Simulation summary

We ran r²SCAN on IrNiCuAl3 (space group Cmcm) and found that its volume is 13.1 Å³/atom. We ran PET-MAD-S 1.6 (machine-learned potential) on trigonal Pb3S2Se (space group P-3m1) and found that its lowest optical phonon at the zone centre (negative if imaginary) is 40.04 cm⁻¹. We ran PBEsol on orthorhombic Re3Rh5 (space group Pmm2) and found that its energy of formation is -0.11 eV/atom. When monoclinic SnZnS2 (space group Pm) (-1.5% biaxial strain parallel to (010)) is calculated with rev-vdW-DF2, the lattice constant a is 4.277 Å, the lattice constant b is 3.930 Å, the lattice constant c is 5.903 Å, the density is 4.254 g/cm³, the mean distance to the nearest neighbour is 2.377 Å and the shortest distance from S to its first shell of neighbours is 2.285 Å. We ran MACE-MPA-0 (machine-learned potential) on orthorhombic HfZr2Nb2C2N3 (space group Imm2) (uniaxial strain ε = +1.6% along [100]) and found that its volume is 12.0 Å³/atom. When GaBO2S (space group Ima2) (+3.6% shear strain between [010] and [001]) is calculated with PBE, the mean electron mass is 0.36 m_e. When orthorhombic GeSc2Te4 (space group Cccm) is calculated with SevenNet-0 (machine-learned potential), the volume is 29.8 Å³/atom. When hexagonal MoVSe4 (space group P-6m2) (using the MoVS4 cell parameters) is calculated with r²SCAN, the density of states within about 0.2 eV of the Fermi level is 0.181 states/eV per atom, the spin polarisation near the Fermi level is -44.42 % and the largest spin moment on one atom is 0.878 μB. When rhombohedral In3Ga2P4As (space group R3m) (pressure: 2 GPa) is calculated with PBE+D3, the hole mass (harmonic mean over directions) is 0.132 m_e. When rhombohedral CdSnO3 (cadmium metastannate) (space group R3m) is calculated with PBE, the calculated band gap is 0.00 eV. Measurements on CdSnO3 (Pnma) find an optical gap of 3.0 eV (at an unstated temperature). We ran PBEsol on BaAg5 (space group P6/mmm) (+1.6% biaxial strain in the (0001) plane) and found that its volume is 21.9 Å³/atom. Measurements on unstrained BaAg5 (P6/mmm) find a volume of 21.94 Å³/atom (diffraction). We ran MACE-MPA-0 (machine-learned potential) on tetragonal AuGaTe2 (space group P4/nmm) (remark: doubtful: it includes the strain energy of another functional's geometry) and found that its energy of formation is -0.15 eV/atom. We ran LAK on MoAs (space group P63/mmc) and found that its volume is 16.6 Å³/atom. When monoclinic HfSn3S7Se (space group Pm) (uniaxially strained by +2% along [100], zero transverse strain) is calculated with B3LYP (remark: doubtful: the step to a band edge, which was taken from another method's bands, may not hold here), the calculated smallest direct gap is 1.551 eV. We ran r²SCAN+SOC on monoclinic Pb5Si3C2 (space group Cm) and found that its calculated band gap is 0.00 eV. When a sheet of Mo2S3Se is calculated with GLLB-SC, the mean electron mass is 0.50 m_e. When tetragonal CoPtAgAl (space group P4mm) is calculated with PBE, the lowest optical phonon at the zone centre (negative if imaginary) is 89.42 cm⁻¹. We ran r²SCAN+D3(BJ) on tetragonal ZnSnO2 (space group P4mm) and found that its hole mass (harmonic mean over directions) is 0.877 m_e. When orthorhombic LiTiWO5 (space group Amm2) (uniaxial strain ε = +1.5% along [001]) is calculated with CHGNet 0.3.0 (machine-learned potential), the volume is 12.2 Å³/atom. We ran r²SCAN on Mn2PdZn (space group P4/mmm) (+2.4% biaxial strain in the (001) plane) (remark: not the ground state) and found that its density of states within about 0.2 eV of the Fermi level is 0.428 states/eV per atom, its mean Fermi velocity is 7.014 10⁵ m/s, its spin polarisation near the Fermi level is -28.15 % and its largest spin moment on one atom is 4.012 μB. When orthorhombic SrPbRu2O6 (space group Amm2) (+0.8% biaxial strain parallel to (001)) is calculated with PBEsol, the longest distance from Ru to its first shell of neighbours is 2.048 Å and the strain normal to the (001) plane is -0.853 %. We ran GFN1-xTB (tight binding) on monoclinic LiAg3I4 (space group C2/m) and found that its bulk modulus is 51 GPa. When α-lead fluoride is calculated with PET-OMAD-S (machine-learned potential), the volume is 15.8 Å³/atom. Experimentally, it has a volume of 16.01 Å³/atom (diffraction). When hexagonal Cs2Zn3N2Se (space group P6/mmm) (pressure: 1.5 GPa) is calculated with PBE, the lattice constant a is 6.276 Å, the lattice constant c is 6.736 Å, the density is 4.112 g/cm³, the mean distance to the nearest neighbour is 2.427 Å, the shortest distance from N to its first shell of neighbours is 1.812 Å and the longest distance from N to its first shell of neighbours is 1.812 Å.